Calculated properties

We ran DFT-PBEsol on a Ni dopant on a Zn site (site 1 of 3) in Sr₂Ag₃Zn₄Sn in C222 (sublattice concentration 1/12) and found that its density of states within about 0.4 eV of the Fermi energy is 0.456 states/eV per atom. When a neutral Al vacancy in CaGa₃Al in I4mm (supercell size: 25 atoms) is calculated with DFT-PBEsol, the density of states within about 0.4 eV of the Fermi energy is 0.331 states/eV per atom. When 9R-BaRuO₃ in R3̄m is calculated with AM05, the density of states within about 0.4 eV of the Fermi energy is 0.601 states/eV per atom. When a vanadium dopant on a Nb site in TaNb₂W₄Mo in Pmmm (sublattice concentration 1/8) is calculated with DFT-HSE06, the density of states within about 0.4 eV of the Fermi energy is 0.444 states/eV per atom. When InMnTiS3 in Cmcm is calculated with DFT-r2SCAN (remark: not the ground state), the density of states within about 0.4 eV of the Fermi energy is 0.413 states/eV per atom, the electron spin polarization in an energy window around E_F is -45.78 % and the highest spin moment of any atom is 3.540 Bohr magnetons. When Ru₂Cu₃Pt₅Al₄ in Amm2 is calculated with DFT-HSE06, the density of states within about 0.4 eV of the Fermi energy is 0.393 states/eV per atom. When Co₂B in I4/mcm is calculated with HISS, the density of states within about 0.4 eV of the Fermi energy is 0.218 states/eV per atom, the electron spin polarization in an energy window around E_F is -24.10 % and the highest spin moment of any atom is 1.669 Bohr magnetons. When it is measured, the ordered moment is 0.764 μB (for Co, saturation magnetization). When TiV3In2 in Amm2 is calculated with rSCAN, the density of states within about 0.4 eV of the Fermi energy is 1.038 states/eV per atom.